Simulation summary

Within GGA-PBE, AuSb2 (Pa-3) is found to have a density of electronic states g(E) within roughly 0.4 eV on either side of the Fermi level of 0.429 states/eV per atom.

Within PBE+D3(BJ), InAlAsSb (11-20) (R3m) (8.6 Å film) is found to have an EA of 4.00 eV.

A slab cut parallel to the (010) plane of Ta2O5 (about 13 Å thick) was studied in GGA-PBEsol, where its ionization potential (IP) equals 5.64 eV.

The Y(Sc)^× defect (site 3 of 3) in YSc2N3 (P4/mmm) (48-atom cell) was studied in LDA, where its mean outward displacement of first-shell atoms from the defect site equals 0.063 Å and its largest displacement of a host atom equals 0.086 Å.

Measurements on bulk CdSe (sphalerite, F-43m) find a band gap of 1.7 eV (300 K, direct). Within HSEsol, sphalerite-type CdSe (110) (6.6 Å film) is found to have a calculated bandgap of 2.29 eV.

HfTaO4 (11-20) (R-3m) (5.3 Å film) was studied in GGA-PBE, where its surface energy equals 1.24 J m-2.

Within MACE-MPA-0+D3(BJ) (machine-learned potential), CdZnCl4 (C2/m) is found to have a B0 of 23 GPa.

The V(Te)^× defect in a sheet of Al2TeSe (36-atom cell, from the pure elements) was studied in GGA-PBEsol, where its formation energy E_f equals 1.87 eV.

Measurements on HfO2 (phase not stated) find an electron affinity of 2.7 eV. rutile HfO2 (110) (13.8 Å film) was studied in r²SCAN, where its EA equals 3.39 eV.

As measured, VTe2 (P-3m1) has a work function of 4.7 eV (film, 1 layer, (001) face, 300 K, synchrotron photoemission). Within vdW-DF-C09, a sheet of 1T-VTe2 (P-3m1) (4 layers) is found to have an electron work function of 4.82 eV.

The Zn(Na) defect in NaLiNb2O6 (R3) (1 in 4) was studied in GGA-PBE, where its substitution energy equals 2.69 eV.

Within GGA-PBE, RbKCl2 (11-20) (R-3m) (11.3 Å film) is found to have a calculated bandgap of 4.11 eV.

MgGeN2 (11-20) (R3m) (4.8 Å film) was studied in GGA-PBEsol, where its EA equals 4.45 eV.

A 2D form of InS (P6_3/mmc) (2 layers) was studied in r2SCAN+D3(BJ), where its ⟨dNN⟩ equals 2.521 Å, its distance between the outermost atomic planes equals 13.33 Å and its avg. interlayer spacing equals 8.191 Å.

A (10-10) film of Ti (about 14 Å thick) was studied in GGA-PBE, where its density of electronic states g(E) within roughly 0.2 eV on either side of the Fermi level equals 1.215 states/eV per atom.

B2NP (R3m) was studied in r²SCAN (remark: doubtful: it includes the strain energy of another functional's geometry), where its ΔHf equals -0.34 eV per atom.